DFT results

1. Al2La6S14Si [P3, trigonal]: r²SCAN ordinary index of refraction no (E ⊥ c) 2.501, refractive index nc (E ∥ c) 2.448
2. AgGaSSe [I212121, orthorhombic]: r²SCAN n (E ∥ a) 2.629, refractive index for polarisation parallel to the b-axis 2.662, refractive index nc (E ∥ c) 2.608
3. orthorhombic Ga2Se3: r2SCAN and r2SCAN+rVV10 n (E ∥ a) 2.648, refractive index for polarisation parallel to the b-axis 2.653, refractive index nc (E ∥ c) 2.618; vs observed: Ga2Se3 (F-43m): refractive index = 2.7 (Wemple-DiDomenico fit to the index from reflectance below the gap)
4. BeF4H4LiN [Pna21, orthorhombic]: r²SCAN n (E ∥ a) 1.368, refractive index for polarisation parallel to the b-axis 1.360, refractive index nc (E ∥ c) 1.365
5. SrZnF4 [Cmc21]: r²SCAN n (E ∥ a) 1.525, refractive index for polarisation parallel to the b-axis 1.498, refractive index nc (E ∥ c) 1.512; vs observed: SrZnF4 (I41/a): refractive index = 1.455 (at 589 nm, in the basal plane), refractive index = 1.446 (at 589 nm, along c)
6. ordered MgTe0.2Se0.8 [I-4m2, tetragonal]: r2SCAN and r2SCAN+rVV10 ordinary index of refraction no (E ⊥ c) 2.103, refractive index nc (E ∥ c) 2.104
7. ordered SiTe0.5Se1.5 [Cm, monoclinic]: r²SCAN n for E ∥ (θ = 63° from z, φ = 180° from x) 2.050, n for E ∥ (θ = 27° from z, φ = 0° from x) 2.236, refractive index for polarisation parallel to the b-axis 2.578
8. Cu2S4SiSr [I-42m, tetragonal]: r²SCAN ordinary index of refraction no (E ⊥ c) 2.581, refractive index nc (E ∥ c) 2.364
9. alpha-quartz BeF2 [P3121]: r²SCAN ordinary index of refraction no (E ⊥ c) 1.342, refractive index nc (E ∥ c) 1.344; vs observed: BeF2 (amorphous): refractive index = 1.275 (at 589 nm); BeF2 (amorphous, glass): refractive index = 1.27 (at 589 nm)
10. Mo2S4Se2W [P3m1, trigonal]: r²SCAN ordinary index of refraction no (E ⊥ c) 3.789, refractive index nc (E ∥ c) 2.304
11. ordered Cd0.5Zn0.5Te [Cm, monoclinic]: r2SCAN and r2SCAN+rVV10 refractive index for polarisation parallel to the b-axis 2.729, n for E ∥ (θ = 35° from z, φ = 180° from x) 2.737, n for E ∥ (θ = 55° from z, φ = 0° from x) 2.759
12. ordered YAgTe1.5Se0.5 [Cm, monoclinic]: r2SCAN and r2SCAN+rVV10 n for E ∥ (θ = 2° from z, φ = 180° from x) 2.987, n for E ∥ (θ = 88° from z, φ = 0° from x) 3.093, refractive index for polarisation parallel to the b-axis 3.122
13. CaSn3S4 (calcium tin sulfide) [Pm, monoclinic]: r2SCAN and r2SCAN+rVV10 n for E ∥ (θ = 11° from z, φ = 180° from x) 3.462, n for E ∥ (θ = 79° from z, φ = 0° from x) 3.686, refractive index for polarisation parallel to the b-axis 3.839
14. HgAsP [P3m1]: r2SCAN and r2SCAN+rVV10 ordinary index of refraction no (E ⊥ c) 3.893, refractive index nc (E ∥ c) 3.261
15. ordered AgIn0.5Al0.5Se2 [I-4, tetragonal]: r2SCAN and r2SCAN+rVV10 ordinary index of refraction no (E ⊥ c) 2.654, refractive index nc (E ∥ c) 2.627
16. defect chalcopyrite CdIn2Te4: r²SCAN ordinary index of refraction no (E ⊥ c) 2.906, refractive index nc (E ∥ c) 2.910
17. ordered Ga0.25Al0.75N [Pm, monoclinic]: r²SCAN refractive index for polarisation parallel to the b-axis 2.101, refractive index nc (E ∥ c) 2.102, n (E ∥ a) 2.141
18. GaInSe2Te2Zn [P1, triclinic]: r2SCAN and r2SCAN+rVV10 n for E ∥ (θ = 82° from z, φ = 4° from x) 2.757, n for E ∥ (θ = 55° from z, φ = 100° from x) 2.766, n for E ∥ (θ = 36° from z, φ = −97° from x) 2.857
19. ordered Hf0.5Zr0.5S3 [Pm, monoclinic]: r²SCAN refractive index with the optical electric field parallel to the z axis 2.304, n (E ∥ a) 2.699, refractive index for polarisation parallel to the b-axis 2.841
20. CuCd2GaTe4 (copper cadmium gallium telluride) [I-42m, tetragonal]: r²SCAN ordinary index of refraction no (E ⊥ c) 3.086, refractive index nc (E ∥ c) 3.054
21. HgBeTe2 (mercury beryllium telluride) [I-42d, tetragonal]: r2SCAN and r2SCAN+rVV10 ordinary index of refraction no (E ⊥ c) 3.130, refractive index nc (E ∥ c) 2.964
22. BaBr2F8 [I-4, tetragonal]: r²SCAN ordinary index of refraction no (E ⊥ c) 1.624, refractive index nc (E ∥ c) 1.518
23. CoInO6Te [P312, trigonal]: r²SCAN ordinary index of refraction no (E ⊥ c) 2.320, refractive index nc (E ∥ c) 2.042
24. Be4NaO7Sb [P63mc, hexagonal]: r²SCAN ordinary index of refraction no (E ⊥ c) 1.767, refractive index nc (E ∥ c) 1.764; vs observed: refractive index = 1.772 (at 589 nm, in the basal plane), refractive index = 1.77 (swedenborgite, single crystal, at 589 nm, along c)